With r2SCAN, we obtain for double perovskite LiO6Pr2Ru (remark: 4f moments left out) a largest local moment of 1.56 μ_B, a volume magnetization μ_0M of 0.00 T and a FM stabilisation energy against the most favourable competing order of -17 meV per magnetic atom.
In the lab, CoO4P (Pnma) shows an ordered moment of 3.1 μB (for Co, neutron powder diffraction). With r2SCAN, we obtain for CoO4P (P3121, trigonal) a largest local moment of 2.84 μ_B, a volume magnetization μ_0M of 0.00 T and a FM stabilisation energy against the most favourable competing order of -12.7 meV per magnetic atom.
With r2SCAN+rVV10, we obtain for Gd3Se2Si (Immm, orthorhombic) a largest local moment of 7.05 μ_B, a volume magnetization μ_0M of 0.00 T, a Fermi-level spin polarization magnitude of 0.0 % and a FM stabilisation energy against the most favourable competing order of -16 meV per magnetic atom.
Calculations on EuCuIn4 (Cmcm) with r2SCAN yield a largest local moment of 6.86 μ_B, a volume magnetization μ_0M of 0.00 T, a Fermi-level spin polarization magnitude of 0.0 % and a FM stabilisation energy against the most favourable competing order of -4 meV per magnetic atom.
When Cr2MnO4 (Fd-3m) is measured, the saturation moment per atom is 0.171 μB (spinel). Calculations on manganochromite (Cr2MnO4) with r2SCAN yield a largest local moment of 3.93 μ_B, a volume magnetization μ_0M of 0.31 T and a FM stabilisation energy against the most favourable competing order of -46 meV per magnetic atom.
With r2SCAN, we obtain for Al4GdLuSc2 (Pmmm, orthorhombic) a largest local moment of 7.27 μ_B, a volume magnetization μ_0M of 0.50 T, a Fermi-level spin polarization magnitude of 13 % and a FM stabilisation energy against the most favourable competing order of 13 meV per magnetic atom.
Calculations on Al4GdSc4Y (P-4n2, tetragonal) with r2SCAN yield a largest local moment of 7.63 μ_B, a volume magnetization μ_0M of 0.00 T, a Fermi-level spin polarization magnitude of 0.0 % and a FM stabilisation energy against the most favourable competing order of -103 meV per magnetic atom.
With r2SCAN, we obtain for Ag11MnO2 (P-3m1, trigonal) a largest local moment of 2.91 μ_B, a volume magnetization μ_0M of 0.00 T, a Fermi-level spin polarization magnitude of 0.0 % and a FM stabilisation energy against the most favourable competing order of -42 meV per magnetic atom.
With r2SCAN, we obtain for O6PdTeTi (P312, trigonal) a largest local moment of 1.35 μ_B, a volume magnetization μ_0M of 0.00 T and a FM stabilisation energy against the most favourable competing order of -32 meV per magnetic atom.
With r2SCAN, we obtain for Gd2MgPd2 (P4/mbm, tetragonal) a largest local moment of 7.09 μ_B, a volume magnetization μ_0M of 0.00 T, a Fermi-level spin polarization magnitude of 0.0 % and a FM stabilisation energy against the most favourable competing order of -3 meV per magnetic atom.
With r2SCAN, we obtain for CCo2MnNi (P4/mmm, tetragonal) a largest local moment of 3.98 μ_B, a volume magnetization μ_0M of 1.68 T, a Fermi-level spin polarization magnitude of 11 % and a FM stabilisation energy against the most favourable competing order of 60 meV per magnetic atom.
Calculations on Lu2Fe3Si (R-3m) with r2SCAN yield a largest local moment of 2.42 μ_B, a volume magnetization μ_0M of 0.00 T, a Fermi-level spin polarization magnitude of 0.0 % and a FM stabilisation energy against the most favourable competing order of -64 meV per magnetic atom.
With PBE, we obtain for IrYb (Pm-3m, cubic) a largest local moment of 0.42 μ_B, a volume magnetization μ_0M of 0.15 T, a Fermi-level spin polarization magnitude of 75 % and a FM stabilisation energy against the most favourable competing order of 14 meV per magnetic atom.
Calculations on O6ReTi2 (P42/mnm, tetragonal) with r2SCAN (remark: the magnetic order is undecided) yield a largest local moment of 0.53 μ_B, a volume magnetization μ_0M of 0.00 T, a Fermi-level spin polarization magnitude of 0.0 % and a FM stabilisation energy against the most favourable competing order of -4 meV per magnetic atom.
With r2SCAN+U, we obtain for Co2K2O5 (R-3m, rhombohedral) a largest local moment of 2.76 μ_B, a volume magnetization μ_0M of 0.00 T and a FM stabilisation energy against the most favourable competing order of -481.3 meV per magnetic atom.
Calculations on MoFeCoP (I-42m) with PBE yield a largest local moment of 1.82 μ_B, a volume magnetization μ_0M of 0.50 T, a Fermi-level spin polarization magnitude of 14 % and a FM stabilisation energy against the most favourable competing order of 9 meV per magnetic atom.